compound  space group  system  functional  remark  highest-frequency Γ mode without LO–TO splitting [cm^-1]  measured
Si₆Ti₂V  Fmmm, orthorhombic  -  SevenNet-l3i5 (machine-learned potential)  without LO-TO splitting  375  -
InAl2P2As  Imm2  -  PET-MAD-S 1.6 (machine-learned potential)  without LO-TO splitting  414  -
As₂In₃Sb  P3m1, trigonal  -  DFT (PBEsol)  without LO-TO splitting  208  -
ordered PbS₀.₇₅Se₀.₂₅  Cmmm, orthorhombic  -  DFT (PBE)  without LO-TO splitting  210  -
ordered In₀.₅Al₀.₅N  P3m1, trigonal  uniaxially strained by +1.5% along [0001]  DFT (PBEsol)  doubtful; without LO-TO splitting  692  -
β-GaN  -  (001) biaxial strain, ε = -1.2%  DFT (PBEsol)  without LO-TO splitting  548  unstrained GaN (F-43m): highest zone-centre phonon = 552 cm⁻¹
ordered Ta₀.₅Nb₀.₅Mo  Imm2, orthorhombic  -  PET-OMat-S (machine-learned potential)  without LO-TO splitting  244  -
rock-salt BrLi  Fm-3m, cubic  -  DFT (PBE)  without LO-TO splitting  152  BrLi (Fm-3m): highest zone-centre phonon = 171 cm⁻¹ (film, 295 K, far-infrared transmission minimum)
t-HfO₂  -  -  r2SCAN meta-GGA  without LO-TO splitting  676  HfO2 (monoclinic, P21/c): highest zone-centre phonon = 774 cm⁻¹ (highest Raman-active mode, Raman spectroscopy)
PtSi₂Ti  P4/mmm, tetragonal  -  DFT (PBE)  without LO-TO splitting  341  -
SiTa  Fm-3m, cubic  -  r2SCAN meta-GGA  without LO-TO splitting  363  -
ordered Ge₀.₂₅Si₀.₇₅  C2, monoclinic  (001) biaxial strain, ε = -3%  GFN1-xTB (tight binding)  without LO-TO splitting  497  Ge0.25Si0.75 (diamond-type random alloy, Fd-3m): highest zone-centre phonon = 502 cm⁻¹ (film, 300 K, Raman scattering)
alpha-quartz O₂Si  -  uniaxially strained by -1% along [0001]  DFT (PBEsol)  without LO-TO splitting  1138  unstrained O2Si (P3221): highest zone-centre phonon = 1157 cm⁻¹ (1.5 K, infrared reflectivity fit)
WMo3S8  P-6m2  -  GFN1-xTB (tight binding)  doubtful: it relaxed to a cell whose proportions differ from the given one's by over 8%; without LO-TO splitting  443  -
SSeTi  -  free-standing 2D crystal  DFT (PBE)  without LO-TO splitting  356  -
ordered CdS₀.₅Se₀.₅  P-4m2, tetragonal  (001) biaxial strain, ε = -3%  PET-OMat-S (machine-learned potential)  without LO-TO splitting  250  -